Calculated properties

ordered In0.8Al0.2P0.6Sb0.4(0 1 0) surface in Cm, 6.4 Å slab / DFT-PBEsol / E_vac − E_CBM 4.63 eV
ordered AlP0.2As0.8(11-20) surface in R3m, 6.0 Å slab / DFT-PBE / E_vac − E_CBM 5.04 eV
ordered InP0.2As0.8(1 0 0) surface in I-4, 19.1 Å slab / rev-vdW-DF2 / E_vac − E_CBM 3.97 eV
rhombohedral Bi(0001) surface, 3.9 Å slab / revPBE / E_vac − E_CBM 3.99 eV
ordered GaSe0.5S0.5, free-standing 2D crystal / DFT (LDA) / E_vac − E_CBM 4.13 eV
TiO2(B) in C2/m, (100) surface, 5.8 Å film / DFT (LDA) / E_vac − E_CBM 4.91 eV [measured: TiO2 (phase not stated): electron affinity 4 eV]
Sr2PbO4-type Cd2SnO4(0 1 0) surface, 14.9 Å slab / HSE06@PBE / E_vac − E_CBM 5.22 eV
Li2TaSbO6(11-20) surface in R-3, 10.4 Å slab / DFT-PBE / E_vac − E_CBM 4.87 eV
ordered PbS0.5Se0.5(1 0 0) surface in P4/nmm, 4.3 Å slab / HSE06@PBE / E_vac − E_CBM 2.99 eV
CsInSe3 in P21/c, (010) surface, 11.8 Å film / DFT (LDA) / E_vac − E_CBM 3.39 eV
ordered Hg0.5Zn0.5S(11-20) surface in P3m1, 5.9 Å slab / DFT-PBEsol / E_vac − E_CBM 4.16 eV
PbI2, sheet / DFT-PBE / E_vac − E_CBM 3.84 eV
Li2MgZrO4(1 0 0) surface in I-4m2, 6.3 Å slab / DFT-PBEsol / E_vac − E_CBM 2.23 eV
ordered In0.8Ga0.2P(1 0 0) surface in Imm2, 8.2 Å slab / DFT-PBEsol / E_vac − E_CBM 4.03 eV
beta-InSe in P63/mmc, sheet, 2 layers / PBE+D3(BJ) / E_vac − E_CBM 4.55 eV [measured: InSe (layered, R3m): electron affinity 4.45 eV (few layers)]
ordered Cd0.25Zn0.75O(11-20) surface in P3m1, 5.0 Å slab / DFT-PBE / E_vac − E_CBM 4.58 eV